With r2SCAN+rVV10, we obtain for SrSnSe2 (Cm) a computed bandgap energy of 0.6 eV.

Calculations on MgIn2GeN4 (I-42m) with DFT-r2SCAN yield a computed bandgap energy of 1.2 eV.

With r2SCAN+U, we obtain for BaCo2(PO4)2·H2O (C2) a computed bandgap energy of 3.8 eV.

With r2SCAN+rVV10, we obtain for WBi$_{6}$O$_{12}$ (R$\bar{3}$, No. 148) a computed bandgap energy of 2.6 eV.

With DFT-r2SCAN, we obtain for Ta$_{3}$Se$_{4}$ (P6$_{3}$/m, No. 176) a computed bandgap energy of 0.0 eV.

Calculations on Sn$_{2}$HgMgP$_{4}$ (I$\bar{4}$, No. 82) with r2SCAN+rVV10 yield a computed bandgap energy of 1.0 eV.

With DFT-r2SCAN, we obtain for BiCa$_{2}$O$_{4}$ (Pbam, No. 55) a computed bandgap energy of 0.0 eV.

Calculations on MnK$_{2}$Se$_{2}$ (Ibam, No. 72) with r2SCAN+rVV10 yield a computed bandgap energy of 2.6 eV.

Calculations on CoZr$_{6}$As$_{2}$ (P$\bar{6}$2m, No. 189) with DFT-r2SCAN yield a computed bandgap energy of 0.0 eV.

Calculations on Ge$_{2}$SiAs$_{3}$ (C2/m, No. 12) with r2SCAN+rVV10 yield a computed bandgap energy of 0.8 eV.

With r2SCAN+rVV10, we obtain for Sr$_{5}$BaTe$_{6}$ (C2/m, No. 12) a computed bandgap energy of 2.0 eV.

Calculations on YCI (C2/m, No. 12) with r2SCAN+rVV10 yield a computed bandgap energy of 0.0 eV. In experiments on it, the band gap is 0 eV (a metal, no gap).

With DFT-r2SCAN, we obtain for delafossite PdCoO$_{2}$ (R$\bar{3}$m, No. 166) a computed bandgap energy of 0.0 eV. As measured, PdCoO2 (R-3m) has a band gap of 0 eV (delafossite, metallic, no gap).

Calculations on RuCaO$_{4}$ (I4$_{1}$/amd, No. 141) with DFT-r2SCAN yield a computed bandgap energy of 1.2 eV.

Calculations on La$_{3}$GeSe$_{6}$ (Cmc2$_{1}$, No. 36) with r2SCAN+rVV10 yield a computed bandgap energy of 0.0 eV.

With DFT-r2SCAN, we obtain for Ca2Mg(PO4)2·2H2O (P-1) a computed bandgap energy of 6.3 eV.